Calculated properties

Compound & Symmetry & System & Method & Result & measured \\
\hline
ZnMnO3 & R-3 & - & r2SCAN+U & calculated smallest direct band-gap energy E_g,dir 2.14 eV & - \\
orthorhombic BHF2 & #63 & - & HSE06+D3 & magnetization M 0.00 μ_B/atom & - \\
BaSiO3 & P-1 & - & r²SCAN & magnetization M 0.00 μ_B/atom & - \\
monoclinic Be12SiB6 & #8 & - & r2SCAN, from the optical spectrum & plasma frequency of the conduction electrons 4.91 eV & - \\
LiCo4GaO8 & R-3m & - & HSE06 & κ_L along a at room temperature (HSE06, BTE) 60.29 W/(m·K); lattice contribution to the thermal conductivity along b at room temperature (Boltzmann transport, HSE06 hybrid functional) 60.29 W/(m·K); lattice part of the thermal conductivity parallel to c at room temperature (Boltzmann transport theory, HSE06 hybrid DFT) 62.57 W/(m·K); Λ_50 at room temperature (phonon BTE, HSE06) 239.4 nm; isotopically pure mean κ_L at room temperature (HSE06, BTE) 61.87 W/(m·K); fraction of the scattering of heat-carrying phonons arising from four-phonon (4ph) processes in an HSE06 Boltzmann transport calculation at room temperature 1.6 % & - \\
hexagonal OsV2N6H6 & #193 & - & r2SCAN+rVV10 & formation energy from the elements -0.53 eV atom⁻¹ & - \\
Nb6SnAs & Pm-3 & - & r2SCAN+rVV10 & calculated band gap E_g 0.00 eV & - \\
Ga3OCl5 & P-1 & (121) surface & r2SCAN+rVV10 & surface energy σ 0.14 J m-2 & - \\
LiNiPO4 & Cmcm & (011) surface & r2SCAN+U & surface energy σ 0.92 J m-2 & - \\
beta-V2O5 & - & - & HSE06, without spin-orbit coupling & calculated energy gap of the photodiode's absorbing layer 2.89 eV & - \\
GeS & P63mc & - & HSE06+D3 & calculated smallest direct band-gap energy E_g,dir 2.49 eV; density ρ 3.31 g/cm³; E_hull (compound itself excluded from the hull) 145 meV/atom & GeS (Pnma): smallest direct gap 1.6 eV (single crystal, room-temperature absorption); GeS (amorphous): density 3.31 g/cm³ \\
tetragonal copper tungsten sulfide Cu2WS4 & #112 & - & r2SCAN+rVV10 & bulk modulus B 32 GPa & - \\
monoclinic Au2SbAsTe2 & #14 & - & r2SCAN+rVV10 & density ρ 8.98 g/cm³; E_hull (compound itself excluded from the hull) 5 meV/atom; E_coh per atom 3.16 eV atom⁻¹ & - \\
monoclinic Sm-Au-Al compound Sm2Au9Al3 (10-1) surface & #15 & - & r²SCAN & surface energy σ 1.14 J m-2 & - \\
O3-NaCoO2 & R-3m & - & r2SCAN+rVV10 & density ρ 5.15 g/cm³; E_hull (compound itself excluded from the hull) -59 meV/atom; E_coh per atom 4.59 eV atom⁻¹ & - \\
Fe3Co2Al & P-3m1 & - & phonons alone in PBEsol, with the spins held in order, at 300 K & intrinsic (phonon-limited) resistivity ρ at room temperature 12.76 μΩ·cm; phonon-limited electron MFP at room temperature 17.4 nm & - \\